Computed values

| Crystal | Space group | System | Method | Remark | Result | experimental value |
|---|---|---|---|---|---|---|
| Ti2SiSn | I-4m2 | on the lattice of Ti2AlSn | r2SCAN | - | average nearest-neighbor distance ⟨d_NN⟩ 2.804 Å; mean Si-site bond distance (CN = 12) 2.932 Å | - |
| MgCd2Hg2Se5 | I-4m2 | uniaxial strain ∥ [110]: -3.6% | HSE06 | - | calculated bandgap energy 0.85 eV | - |
| CaPtGeSi2 | I4mm | - | HSE06 | - | K_0 106 GPa | - |
| KNa4CuO2Se | P4/mmm | - | PBEsol | - | c13 17.25 GPa; c33 89.68 GPa; c44 9.36 GPa; polycrystalline Poisson's ratio ν (Hill average) 0.289; speed of sound (longitudinal, polycrystalline) 4.595 km s⁻¹; transverse sound velocity v_t of the polycrystalline aggregate 2.504 km s⁻¹ | - |
| Zn2GeO4 | Imma | - | r2SCAN | - | atomic volume 10.5 Å³/atom | Zn2GeO4 (R-3): volume 13.41 Å³/atom (diffraction) |
| YTaGa | P4/nmm | - | PBEsol | - | calculated bandgap energy 0.00 eV | - |
| Si4GeC3 | P-43m | - | optB88-vdW | - | wavenumber of the lowest-lying optical phonon at the Brillouin zone centre (negative if imaginary) 218.3 cm⁻¹ | - |
| Ga2In2BN5 | Imm2 | - | MACE-MPA-0 (machine-learned potential) | - | ΔH_f -0.14 eV/atom | - |
| Li2SnGeSeS3 | Cm | - | r2SCAN | - | calculated bandgap energy 2.04 eV | - |
| AuPS2 | Pm | under biaxial strain of +2% in the (100) plane, other dimensions fixed | PET-MAD-S 1.6+D3(BJ) (machine-learned potential) | - | wavenumber of the lowest-lying optical phonon at the Brillouin zone centre (negative if imaginary) 91.96 cm⁻¹ | - |
| LaHg3Al | I4mm | +1% biaxial strain parallel to (001) | HSE06 | - | wavenumber of the lowest-lying optical phonon at the Brillouin zone centre (negative if imaginary) 33.96 cm⁻¹ | - |
| In3Ga2P3Sb2 | R3m | - | PBEsol | - | cell parameter a 4.203 Å; cell length c 52.19 Å; mass per unit volume 5.117 g/cc; average nearest-neighbor distance ⟨d_NN⟩ 2.523 Å | - |
| NbW | Fd-3m | uniaxial strain ∥ [001]: -1% | PBEsol | - | wavenumber of the lowest-lying optical phonon at the Brillouin zone centre (negative if imaginary) 172.3 cm⁻¹ | - |
| hexagonal H4NF | - | at 3 GPa | LDA | - | calculated bandgap energy 6.18 eV | - |
| CaMnF6 | R-3 | - | HSE06 | - | mass per unit volume 2.769 g/cc; average nearest-neighbor distance ⟨d_NN⟩ 1.857 Å; minimum distance from Ca to its nearest neighbors 2.265 Å; d_max from Ca to its first coordination shell 2.265 Å | density 3.07 g/cm³ (LiSbF6 type, powder, X-ray density) |
| RuPdZn2 | P4/mmm | - | PBEsol | - | orientation-averaged ρλ product 7.878 10⁻¹⁶ Ω m²; in-plane ρ_0 × λ (⊥ c) 7.826 10⁻¹⁶ Ω m²; product of resistivity and electron mean free path along the c direction 7.984 10⁻¹⁶ Ω m²; polycrystalline Poisson's ratio ν (Hill average) 0.339; speed of sound (longitudinal, polycrystalline) 5.184 km s⁻¹; transverse sound velocity v_t of the polycrystalline aggregate 2.560 km s⁻¹ | - |
| Pb2Si3 | C2/m | - | PBEsol | metallic, and in good metals electrons carry most of the heat; the lattice part leaves out scattering by electrons, so may be too high | wavenumber of the lowest-lying optical phonon at the Brillouin zone centre (negative if imaginary) 35.89 cm⁻¹; average κ_L at room temperature 4.876 W/m-K; average lattice thermal conductivity of the isotopically pure crystal at room temperature 4.913 W/m-K | - |
| La3CoSb | Pm-3m | - | SCAN | - | atomic volume 28.9 Å³/atom | - |
| Sb2SO6 | C2/c | - | r2SCAN+D3(BJ) | - | atomic volume 13.8 Å³/atom | - |
| La2Ir2Zn | Immm | - | PBEsol | without LO-TO splitting | highest optical phonon frequency at Γ 213 cm⁻¹ | - |
| BiSbGeO5 | Cm | uniaxial strain ∥ [001]: +2.4% | HSE06 | - | atomic volume 15.0 Å³/atom | - |
| Fe5Ru | C2/m | - | PBEsol | - | atomic volume 11.5 Å³/atom | - |
| perovskite GdScO3 | - | uniaxial strain ∥ [001]: -3% | rigid-ion Morse (force field) | - | atomic volume 12.5 Å³/atom | unstrained GdScO3 (Pnma): volume 12.47 Å³/atom (diffraction) |
| Be3CdTe4 | P-43m | - | SCAN+rVV10 | - | atomic volume 25.2 Å³/atom | - |
| K5AgO2Te | P4/mmm | - | PBEsol | - | atomic volume 29.2 Å³/atom | - |
| Sn5Se4Te | R-3m | - | PET-MAD-S 1.6 (machine-learned potential) | - | Voigt–Reuss–Hill shear modulus 24.29 GPa; E_VRH 62.08 GPa; c11 77.43 GPa; c12 25.90 GPa; c13 36.75 GPa; c33 66.11 GPa | - |
| AlAsGeSe | P3m1 | - | PBEsol | - | calculated lowest direct band-gap energy E_dir 0.941 eV | - |
| In4P2AsSb | I-4 | - | HSE06 | - | cell parameter a 6.118 Å; cell length c 12.18 Å; mass per unit volume 5.228 g/cc; average nearest-neighbor distance ⟨d_NN⟩ 2.606 Å; average nearest-neighbor distance around In (CN = 4) 2.648 Å | - |
| Cu2HgO4 | I4_1/amd | same cell size and shape as Cu2ZnO4 | PBEsol | doubtful: the gap is so narrow that the bands may be crossed or inverted | calculated bandgap energy 0.03 eV | - |
| Ag3Cd2BiO6 | C2/m | -2% biaxial strain parallel to (010) | r2SCAN | - | wavenumber of the lowest-lying optical phonon at the Brillouin zone centre (negative if imaginary) 35.22 cm⁻¹ | - |
| LiVOsPb | F-43m | - | PET-MAD-S 1.6 (machine-learned potential) | - | ΔH_f 0.21 eV/atom | - |
| BaMg4La | F-43m | - | r2SCAN | - | atomic volume 30.9 Å³/atom | - |